Formula	Symmetry	System	Theory	Remark	Result	observed
LaYRu$_2$Co$_2$B$_4$	C222, #21	-	HSE06	-	average DOS within approximately ±0.4 eV of the Fermi level 0.177 states/eV per atom; Voigt–Reuss–Hill shear modulus 75.87 GPa; VRH Young's modulus 191.4 GPa; maximum zone-centre vibrational frequency of the computational cell 763.2 cm^-1; mixing enthalpy with respect to I$\bar{4}$m2 LaRuCoB$_2$ and I$\bar{4}$m2 YRuCoB$_2$ 12.23 meV atom⁻¹; polycrystalline Poisson's ratio ν (Hill average) 0.261	-
ordered AgGaS$_{1.5}$Te$_{0.5}$	C2, #5	-	r2SCAN+D4	-	harmonic mean of the directional hole effective masses 0.369 m₀	-
ZrAu	P4/nmm	-	r2SCAN	-	average DOS within approximately ±0.2 eV of the Fermi level 0.512 states/eV per atom; Fermi-surface average of v$_F$ 5.135 10⁵ m/s	-
ScHfMo$_4$	F$\bar{4}$3m, #216	external pressure of 2.5 GPa	HSE06	-	min. optical phonon freq. at Γ (imag. as negative) 145.8 cm^-1	-
MgO	R3m, #160	-	PBEsol	without LO-TO splitting	top zone-centre optical mode 602 cm^-1	MgO (rocksalt, Fm-3m): highest zone-centre phonon 396 cm⁻¹ (single crystal, 300 K, infrared spectroscopic ellipsometry)
RaIn$_2$Br$_6$	R3, #146	-	PET-MAD-S 1.6+D3(BJ) (machine-learned potential)	-	mean atomic volume 38 Å³/atom	-
CeHI$_2$	P6$_3$/mmc, #194	-	r2SCAN+D3(BJ)	-	mean atomic volume 29 Å³/atom	-
ordered PbSe$_{0.5}$Te$_{0.5}$	Pmm2, #25	-	SCAN	-	calculated direct band gap 0.620 eV	PbSe0.5Te0.5 (alloy, Fm-3m): band gap 0.3 eV (300 K, optical gap)
ordered MgAl$_{0.25}$Ga$_{0.75}$AsO	P1, #1	-	HSE06	-	CBM effective mass 0.21 m₀	-
scheelite LaNbO$_4$	-	+1.6% isotropic strain within the (001) plane	HSE06	-	calculated direct band gap 5.856 eV; energy difference ΔE with respect to the unstrained lattice 5.372 meV atom⁻¹; average in-plane stress (tensile positive) 3.705 GPa	unstrained LaNbO4 (monoclinic fergusonite, C2/c): band gap 4.35 eV (powder, UV-vis diffuse reflectance)
GaAl$_2$P$_2$Sb	Imm2, #44	at the lattice parameters of GaAl$_2$P$_2$As	HSE06	-	calculated bandgap energy 1.4 eV	-
BaSrAg	I4mm	-	PET-MAD-S 1.6 (machine-learned potential)	-	Voigt–Reuss–Hill shear modulus 10.87 GPa; VRH Young's modulus 27.48 GPa; elastic modulus C$_{11}$ 38.94 GPa; elastic modulus C$_{12}$ 9.01 GPa; elastic modulus C$_{13}$ 10.38 GPa; elastic modulus C$_{33}$ 37.34 GPa	-
Sr2ZnTe2F2	P-4m2	-	SCAN	-	calculated bandgap energy 2.1 eV	-
ordered Ga$_{0.625}$Al$_{0.375}$As	Amm2, #38	-	HSE06	-	calculated bandgap energy 1.8 eV	-
TaCuAl	Imma	-	PBEsol	-	average DOS within approximately ±0.4 eV of the Fermi level 0.594 states/eV per atom	-
Zn$_6$Te$_5$Se	Cm, #8	-	Stillinger-Weber (force field)	-	compression modulus 60 GPa	-
antiperovskite Ca3SnO	Pm-3m	-4.5% uniaxial strain along [111]	rev-vdW-DF2	-	mean atomic volume 22 Å³/atom	unstrained Ca3SnO (Pm-3m): volume 22.59 Å³/atom (diffraction)
TaNb3As2P2	Cm	-3.6% biaxial strain in the (001) plane, other dimensions held	r2SCAN	without LO-TO splitting	top zone-centre optical mode 433 cm^-1	-
ZrHfMo	P3m1, #156	-	r2SCAN	-	enthalpy of formation 0.0 eV per atom	-
Sr2ZrAlO6	Fm-3m	-	PBEsol	-	mean atomic volume 12 Å³/atom	-
CsCl-type RuSi	Pm$\bar{3}$m, #221	-	HSE06	-	average DOS within approximately ±0.2 eV of the Fermi level 0.128 states/eV per atom	-
TiSi$_3$C$_4$	P3m1, #156	[0001] axis strained uniaxially by +1.6%	PBEsol	-	mean atomic volume 11 Å³/atom	-
ilmenite-type MgSnO$_3$	-	-	PBEsol+D3(BJ)	-	calculated bandgap energy 2.7 eV	MgSnO3 (phase not stated): optical gap 3.38 eV (film, direct allowed, spray-deposited from 1:1 Mg:Sn solution, annealed at 500 C, Tauc plot)
ZrZnNi$_4$	F$\bar{4}$3m, #216	external pressure of 2.5 GPa	PET-OMat-S (machine-learned potential)	without LO-TO splitting	top zone-centre optical mode 391 cm^-1	-
HfV$_2$PtS$_8$	C2/m, #12	at the lattice parameters of HfSn$_2$PtS$_8$	SevenNet-0 (machine-learned potential)	-	min. optical phonon freq. at Γ (imag. as negative) -86.09 cm^-1	-
RbZnP	P6$_3$/mmc, #194	-	r2SCAN	-	mean atomic volume 26 Å³/atom	-
ordered CaAuAs$_{0.5}$Sb$_{0.5}$	P3m1, #156	-	PBEsol	without LO-TO splitting	top zone-centre optical mode 212 cm^-1	-
SnGeBi$_2$Te$_5$	R3m, #160	[1$\bar{1}$00] axis strained uniaxially by +2.4%	r2SCAN+rVV10	-	energy difference ΔE with respect to the unstrained lattice 2.975 meV atom⁻¹; axial stress under uniaxial loading (tensile positive) 1.196 GPa	-
In$_2$BP$_3$	I$\bar{4}$m2, #119	-0.5% isotropic strain within the (001) plane	PBEsol	-	calculated bandgap energy 0.2 eV	-
ordered Mg$_{0.125}$Cd$_{0.875}$S$_{0.125}$Se$_{0.875}$	P3m1, #156	-0.5% isotropic strain within the (0001) plane	PBEsol	-	energy difference ΔE with respect to the unstrained lattice 0.358 meV atom⁻¹; average in-plane stress (tensile positive) -0.419 GPa	-
LiCrSe$_2$	R3m, #160	-	HSE06	-	min. optical phonon freq. at Γ (imag. as negative) 129.5 cm^-1	-
SrPtSn3	Fmm2	-	r2SCAN	-	a-axis length 6.844 Å; lattice constant b 6.887 Å; c 11.14 Å; theoretical density 8.079 g/cm^3; average nearest-neighbour interatomic distance 2.821 Å; average distance d$_{avg}$ from Pt to the 5 nearest atoms 2.663 Å	-